At the r²SCAN+rVV10 level, the (1 1 0) surface plane of famatinite (Cu3SbS4) shows a surface energy σ of 0.50 J/m².
At the DFT (r2SCAN) level, the (113) surface of NbCuSi2 in P4/nmm shows a surface energy σ of 2.10 J/m².
At the DFT (r2SCAN) level, 312 MAX phase Ti3SnC2 shows a mean atomic volume of 13.3 Å3/atom.
According to DFT (r2SCAN), orthorhombic Ba4ZnSi3 in #25 has a theoretical density of 4.40 g/cm³, an energy relative to competing phases of 50 meV/atom, a cohesive energy of 3.38 eV atom⁻¹ and a DOS at E_F of 0.28 per eV per atom.
According to r²SCAN0, tetragonal Ba16RhZr7O32 in #123 has an enthalpy of formation of -3.27 eV atom⁻¹.
At the DFT (r2SCAN) level, La4RuSi5O18 in P1 shows a mean atomic volume of 14.2 Å3/atom.
According to r²SCAN+rVV10, with faces that a learned potential relaxed and DFT didn't, cubic Ti6AuZn in #200 has a nanoparticle formation energy ΔE_f at a size of 5 nm, using slab models relaxed only with a machine-learned interatomic potential of 0.032 eV atom⁻¹.
At the an estimate of Ce³⁺'s light (PBEsol ΔSCF and a learned potential's force constants) level, monoclinic Sr2Hf3O8 in #12 shows an estimated Ce³⁺ Stokes shift of 0.45 eV and an estimated bandwidth of each component of the Ce³⁺ emission doublet at 300 K of 278 meV.
According to r²SCAN+rVV10, trigonal ordered MgSe0.5S0.5 in #156 has a mean atomic volume of 24.2 Å3/atom.
At the DFT (r2SCAN) level, monoclinic NaMnF4 in #14 shows an enthalpy of formation of -2.97 eV atom⁻¹.
According to DFT (r2SCAN), monoclinic Fe5AlSi4 in #4 has a mean atomic volume of 11.3 Å3/atom.
At the DFT (r2SCAN) level, a neutral N vacancy in CaCoN in P42/mmc shows a total magnetic moment change ΔM upon vacancy formation of 0.44 μB.
According to DFT (r2SCAN), tetragonal LaPd2GaSi in #129 has a mean atomic volume of 18.9 Å3/atom.
According to r²SCAN+rVV10, Ca3EuO4 in R-3m (remark: the magnetic order is undecided) has a maximum on-site magnetic moment of 6.61 μB, a spontaneous magnetization of 0.72 T, an absolute value of the spin polarization at E_F of 100 % and an energy change from FM to the most stable non-FM ordering of 0.0 meV per magnetic atom.
According to DFT (r2SCAN), monoclinic Y5Te7 in #12 has an elongation of the Wulff shape of 1.01, a flatness of the equilibrium crystal shape of 1.157, a percentage of total facet area from the dominant form in the equilibrium morphology of 57 %, a mean specific surface energy of the Wulff polyhedron of 0.42 J/m², an E_form (5 nm NP) of -1.525 eV atom⁻¹ and an equilibrium morphology sphericity of 0.84.
According to DFT (r2SCAN), the (0001) surface plane of rhombohedral Cs2Zr(BO3)2 in #166 has an ionization potential (IP) of 3.11 eV.
According to DFT (r2SCAN), the (012) surface of FeB-type YCu in Pnma has a surface energy σ of 1.28 J/m².
At the r²SCAN+rVV10 level, the (1 0 0) surface plane of monoclinic TaNi5 in #12 (no spin) shows a workfunction of 4.76 eV.
At the r²SCAN+rVV10 level, the (0 1 0) surface plane of wurtz-stannite AgCd2GaS4 (atoms: as cut) shows a semilocal ionization energy of 5.19 eV and an electron affinity χ from a semilocal functional of 3.55 eV.
At the G0W0 from r²SCAN (with r²SCAN's spin-orbit coupling added) level, monoclinic Li2Sr2HfSe5 in #12 shows a minimum vertical band gap from one-shot GW with spin-orbit coupling of 2.38 eV and a calculated G0W0+SOC direct–fundamental gap difference of 0.34 eV.
According to the study of doping limits (r²SCAN, against HSE06's band edges), monoclinic ordered Mg0.125Zn0.875O in #8 has an E_CBM − E_pin for n-type doping of -1.71 eV and a p-type pinning energy relative to the VBM of 0.13 eV.
At the DFT (r2SCAN) level, tetragonal KSrBi2 in #123 shows an average vacancy-set energy of 0.85 eV.
At the DFT (PBEsol) level, orthorhombic Ni2Ir in #63 shows a B_0 of 284 GPa.
At the DFT (r2SCAN) level, the (150) surface of CaAu in Cmcm shows a workfunction of 2.95 eV.